First-principles data

DFT-LDA gives ordered Al$_{0.5}$Ga$_{0.5}$Sb (space group R3m) (4 + 4 superlattice) an atomic volume of 28.1 Å³/atom.
B3PW91 gives sodium hexafluorotantalate (space group Fm$\bar{3}$m) an atomic volume of 19.2 Å³/atom.
HISS gives CdHg2ZnTe4 (space group Amm2) an atomic volume of 33.0 Å³/atom.
DFT (PBEsol) predicts that ZnTe (space group F-43m) (+1.6% uniaxial strain along [111]) has an atomic volume of 28.2 Å³/atom. Measurements on unstrained ZnTe (F-43m) find a volume of 28.22 Å³/atom (diffraction).
r2SCAN meta-GGA gives alpha′-Ag$_3$In an atomic volume of 18.4 Å³/atom. In the lab, it shows a volume of 17.79 Å³/atom (diffraction).
TPSS gives wurtzite CdSe (space group P63mc) an atomic volume of 29.8 Å³/atom. Experiment gives CdSe (P63mc) a volume of 28.05 Å³/atom (diffraction).
rigid-ion Morse (force field) gives silica (space group Ama2) (remark: doubtful) an atomic volume of 17.0 Å³/atom. Experiment gives SiO2 (P3221) a volume of 12.57 Å³/atom (diffraction).
mBEEF predicts that TaPt$_2$Ag (space group P4/mmm) has an atomic volume of 15.9 Å³/atom.
HSE06 hybrid DFT gives SrAg2S2 (space group I41/amd) (-1% uniaxial strain along [110]) an atomic volume of 24.2 Å³/atom.
DFT (PBEsol) predicts that RbIr$_2$As$_2$ (space group I4/mmm) has an atomic volume of 22.1 Å³/atom.
HSE06 hybrid DFT predicts that In$_2$GaAs$_2$Sb (space group P1) has an atomic volume of 28.4 Å³/atom.
PET-OMAD-S+D3(BJ) (machine-learned potential) gives I$_4$BrCl (space group P1) an atomic volume of 35.0 Å³/atom.
DFT (PBEsol) predicts that CaCu$_3$ (space group R$\bar{3}$m) has an atomic volume of 17.6 Å³/atom.
SCAN+rVV10 gives In$_2$GaAlP$_4$ (space group Pm) (-1% uniaxial strain along [010]) an atomic volume of 22.6 Å³/atom.
DFT-LDA gives CdAl$_4$P$_4$Te (space group R3m) (-2% uniaxial strain along [11-20]) an atomic volume of 21.9 Å³/atom.
AM05 predicts that LaCoNiB$_2$ (space group I$\bar{4}$m2) has an atomic volume of 12.8 Å³/atom.